DFT results

lithium magnesium nitride (LiMgN) (P4/nmm) by hybrid DFT (HSE06) -> computed electronic band gap 2.15 eV [experiment: LiMgN (alloy, Fm-3m): band gap = 3.2 eV (photoacoustic spectroscopy)]
lutetium oxide bromide (LuOBr) (P4/nmm) by hybrid DFT (HSE06) -> computed direct band gap 5.65 eV
NiSi₅P₄ (I-4) by r2SCAN+rVV10 -> frequency of the lowest-lying optical mode 166 cm^-1, highest phonon frequency at Γ with the non-analytical term correction 521 cm^-1
Pd5Cu2In (P4/mmm) by phonons alone in r2SCAN, at 300 K -> r2SCAN electron mean free path at room temperature 21.5 nm
Zr₃AlC₂ MAX phase by DFT (r2SCAN) -> volumetric mass density 5.61 g cm⁻³, decomposition energy (negative if stable) 18 meV atom⁻¹, atomization energy per atom 6.84 eV atom⁻¹, total DOS at the Fermi energy 0.26 per eV per atom [experiment: density = 5.77 g/cm³ (theoretical density from lattice parameters)]
AgTe (P2₁/c) by r2SCAN+rVV10 -> frequency of the softest optical mode at the Brillouin-zone center -12 cm^-1, highest phonon frequency at Γ with the non-analytical term correction 165 cm^-1
rock-salt CsBr (Fm-3m) by hybrid DFT (HSE06) -> computed electronic band gap 5.57 eV [experiment: CsBr (CsCl type, Pm-3m): band gap = 7.3 eV (mostly low-temperature values)]
ReOs₃ (P6₃/mmc) by anisotropic Eliashberg theory in PBEsol -> Tc obtained by solving the anisotropic Eliashberg equations 0.1 K